According to r2SCAN+rVV10, orthorhombic Ti4ZrPb5O15(170) (No. 35) has a specific surface energy of 1.06 J/m2. According to r²SCAN, tetragonal Ga3FeMn2 (No. 123) has a largest site-resolved magnetic moment of 3.38 Bohr magnetons, a magnetization of 0.00 T, a modulus of the electron spin polarization P(EF) of 0.00 % and a ferromagnetic stabilization energy relative to the lowest competing magnetic order of -68 meV per magnetic atom. At the r²SCAN level, hexagonal Pt2Te (No. 194) shows a volume of 19.6 Å³/atom. At the r²SCAN level, c-BN shows a ΔHf of -1.32 eV/atom. When BN (F-43m) is measured, the formation enthalpy is -266.8 kJ/mol, or -1.383 eV/atom (cubic (c-BN), 298 K, fluorine combustion calorimetry). According to DFT (HSE06), AgSnF6 (P-1) (start: HSE06) has an energy gap Eg of the HSE06 starting point for one-shot GW of 2.75 eV. At the the study of a magnetic slab (r2SCAN) level, RuNbO4 (I41md) (face: (1 0 0)) shows a bulk-to-surface increase in magnetic moment Δμ of the most strongly magnetic species of 0.03 Bohr magnetons. At the r²SCAN level, orthorhombic Nb5B6(081) (No. 65) shows an E_vac − EF of 4.50 eV. At the AFQMC on cohesion (with the RPA's size correction) level, monoclinic Sn3S4 (No. 12) shows an E_coh (AFQMC) of 3.677 eV/atom and a proportion of the cohesion energy arising from correlation effects of 52 %. According to HSE06, LiAsO3 (R3c) has a calculated smallest direct gap of 3.50 eV. According to r²SCAN, orthorhombic HgAg2SiSeS3 (No. 31) has a ΔHf of -0.39 eV/atom. According to r²SCAN, orthorhombic ZnSc4S2 (No. 63) has a ρ_calc of 3.75 g cm⁻³, an energy above the lowest-energy combination of other phases of 8 meV atom⁻¹, an atomisation energy per atom of 4.69 eV/atom and an electronic density of states at the Fermi level N(EF) of 0.73 per eV per atom. According to r²SCAN, chalcopyrite ZnGeSb2(111) (No. 122) (remark: may be polar) has a specific surface energy of 0.63 J/m2. According to r2SCAN+DMFT at 600 K with U = 8.1 eV, paramagnetic, calcite-type VBO3 (u: 8.1, double counting: following, bands: r2scan, kelvin: 600) has an Eg (DMFT, paramagnetic) of 2.56 eV, a largest long-lived local moment along one axis in paramagnetic DMFT of 1.98 Bohr magnetons and a maximum instantaneous local moment along a single axis (DMFT) of 2.14 Bohr magnetons. According to r²SCAN, alpha-VSr2O4(001) has a specific surface energy of 0.73 J/m2. According to r²SCAN, orthorhombic ZrGe2 (No. 63) has a volume of 18.3 Å³/atom. Experiment gives it a volume of 17.78 Å³/atom (diffraction). According to PBEsol+DMFT at 600 K with a fixed double counting, paramagnetic, Fe2MoAl (Fm-3m) has an Eg (DMFT, paramagnetic) of 0.0 eV, a m*/m_DFT from DMFT of 2.11, a Sommerfeld constant per formula unit calculated within DMFT of 26.3 mJ/(mol K²), a maximum instantaneous local moment along a single axis (DMFT) of 1.86 Bohr magnetons and a long-time local moment from DMFT of 0.74 Bohr magnetons. According to r²SCAN, orthorhombic Al6Fe(111) (No. 63) (no spin) has a specific surface energy of 1.18 J/m2. At the r2SCAN+U level, CaMo2O4 (I41/amd) shows a ΔHf of -2.35 eV/atom. At the r²SCAN level, the (100) surface of CaSnF6 (Fm-3m) shows a specific surface energy of 0.36 J/m2. According to r²SCAN, tetragonal Ca2Ba2As2O (No. 139) has a ΔHf of -1.97 eV/atom. At the r²SCAN level, monoclinic Mn5O8(100) (No. 12) shows a specific surface energy of 0.84 J/m2. At the HSE06 level, double perovskite Ba2MnWO6 (Fm-3m) shows a volume of 13.8 Å³/atom. At the r2SCAN+rVV10 level, rhombohedral Ag3Rb3Sb2 (No. 166) shows a magnetization M of 0.00 μ_B/atom. According to r²SCAN, rhombohedral IrBiBa2O6 (No. 148) has a shear modulus G of 42 GPa and a modulus of elasticity of 115 GPa. At the r²SCAN level, scheelite-type ZrGeO4 (substrate: sapphire(1-102)) shows an in-plane strain ε at the optimal simple epitaxial match with sapphire(1−102) of 3.2 %. At the r²SCAN level, NbAg2 (P6/mmm) shows a magnetization M of 0.00 μ_B/atom. At the r²SCAN level, tetragonal BiNi2Sc5 (No. 140) shows an incompressibility of 56 GPa. According to r²SCAN, MgCu2-type Os2Pr has a volume of 19.0 Å³/atom. When Os2Pr (Fd-3m) is measured, the volume is 18.75 Å³/atom (diffraction). According to r²SCAN, Sr2CoN2 (I4/mmm) has a magnetization M of 0.00 μ_B/atom. According to r2SCAN+DMFT at 600 K, paramagnetic, sarcopside-type Ni3P2O8 (No. 14) has a maximum instantaneous local moment along a single axis (DMFT) of 1.92 Bohr magnetons, a largest long-lived local moment along one axis in paramagnetic DMFT of 1.90 Bohr magnetons and a calculated energy gap of the paramagnetic state from dynamical mean-field theory of 6.5 eV. Measurements on it find a band gap of 4.74 eV (powder, diffuse reflectance). According to r²SCAN, hexagonal Mg2Tb(10-12) (No. 194) has a specific surface energy of 1.05 J/m2. At the r2SCAN+rVV10 level, the (210) surface plane of galena (PbS) shows a specific surface energy of 0.44 J/m2.